{"formula": "PdPt2Te6", "sg": "#162", "xc": "DFT-r2SCAN", "calculated band gap [eV]": 0.0}
{"formula": "Al4Zr8CN3", "sg": "#164", "case": "F(N) (site 2 of 2), site fraction 1/9", "xc": "SevenNet-0 (machine-learned potential)", "substitutional energy [eV]": 0.7}
{"formula": "NiScMg", "case": "(001) surface slab, slab thickness of about 8 Å, indexed in the ordered cell, Mg atoms nearest the surface replaced with Zn", "xc": "DFT-r2SCAN", "work function φ [eV]": 3.6}
{"formula": "In6AuSr2", "sg": "#164", "case": "Ag(In), site fraction 1/36", "xc": "DFT-HSE06", "DOS near EF (about ±0.4 eV) [states/eV per atom]": 0.445}
{"formula": "Zr5CN4", "sg": "#71", "xc": "DFT-HSE06", "remark": "doubtful: it includes the strain energy of another functional's geometry", "formation energy per atom [eV per atom]": -1.7}
{"formula": "Al4Ga4TeSe3S4", "sg": "#156", "xc": "r2SCAN+D3(BJ)", "formation energy per atom [eV per atom]": -0.8}
{"formula": "Pd2PtGe4", "sg": "#166", "xc": "DFT-PBEsol", "lowest optical phonon frequency at Γ (imaginary shown as negative) [cm-1]": 36.07}
{"formula": "Au2SbF8", "sg": "C2/m", "case": "sheet, 1 layer", "xc": "HSE06+D3(BJ)", "remark": "doubtful: the k-mesh, or the interpolation on it, may be too coarse", "work function φ [eV]": 8.3}
{"formula": "Sc2SbSe", "sg": "#166", "xc": "DFT-r2SCAN", "DOS near EF (about ±0.4 eV) [states/eV per atom]": 0.474}
{"formula": "Nb2La2O5S2", "sg": "#139", "case": "N(O) (4-fold site), 20% N doping", "xc": "DFT-PBEsol", "DOS near EF (about ±0.4 eV) [states/eV per atom]": 0.240}
{"formula": "GaPd5Pt6(001) surface", "sg": "#71", "case": "d_slab = 17.5 Å", "xc": "DFT-r2SCAN", "DOS near EF (about ±0.2 eV) [states/eV per atom]": 1.277}
{"formula": "titanium diselenide (TiSe2)", "case": "P(Se) in a sheet, site fraction 1/24", "xc": "DFT-PBEsol", "work function φ [eV]": 5.5}
{"formula": "In6N5As", "sg": "#8", "case": "V(In)⁰ (site 1 of 4), 36 atoms per supercell, pure elements as reference", "xc": "MS0", "remark": "doubtful: it includes the strain energy of another functional's geometry", "energy of formation [eV]": 2.2}
{"formula": "InAlW2O8", "sg": "#15", "xc": "EV93", "DOS near EF (about ±0.4 eV) [states/eV per atom]": 0.418}
{"formula": "BaAg2SnSe3Te", "sg": "P1", "case": "Zn substituting for Ag (site 1 of 2), 1 in 8", "xc": "MACE-MPA-0 (machine-learned potential)", "substitutional energy [eV]": -0.3}
{"formula": "MgCu2SiS4", "sg": "Pmn21", "xc": "DFT-PBEsol", "volume [Å^3/atom]": 18, "measured": "volume 18.83 Å³/atom (293 K, diffraction)"}